Computed values

r2SCAN+U+rVV10 predicts that trigonal CsW<sub>3</sub>Cl<sub>9</sub> [#147] has an energy above the hull (EAH) of 134 meV atom⁻¹ and a theoretical density of 5.13 g/cc. r2SCAN gives monoclinic Rb<sub>4</sub>SiO<sub>4</sub> [#15] a r²SCAN energy gap without spin-orbit interaction of 3.23 eV. r2SCAN gives YIrB [P-6m2] a CIELAB lightness L* of 71, an a* value of -3, a CIELAB b* of 2 and a CIELAB chroma of 4. r2SCAN shifted to the HSE06 gap predicts that cubic AgRuF<sub>6</sub> [#216] has a refractive index in the long-wavelength limit of 1.74, a high-frequency dielectric constant of 3.02, a refractive index n (λ = 589 nm) of 1.80, an Abbe no. of 13, a direct absorption onset at α = 1 μm⁻¹ of 3.17 eV and a computed offset of the absorption onset above the band gap of 0.12 eV. r2SCAN predicts that orthorhombic Ta<sub>2</sub>Al<sub>3</sub> [#43] has an average net Bader charge per Ta atom of -0.02 e and an average net Bader charge per Al atom of 0.01 e. r2SCAN predicts that Hf3ZrZn4 [P4/mmm] has an average interband dielectric loss factor ε″ over the 800–2500 nm band of 31. r2SCAN predicts that monoclinic NaNdP<sub>4</sub>O<sub>12</sub> [#14] has an average volume per atom of 13.1 Å³/atom. In experiments on NaNdP4O12 (P21/c), the volume is 12.98 Å³/atom (diffraction). r2SCAN gives tetragonal ScFeCoP<sub>2</sub> [#119] a 450 nm reflectance of 46 %, a 550 nm reflectance of 48 %, a 633 nm reflectance of 46 % and a 650 nm reflectance of 46 %.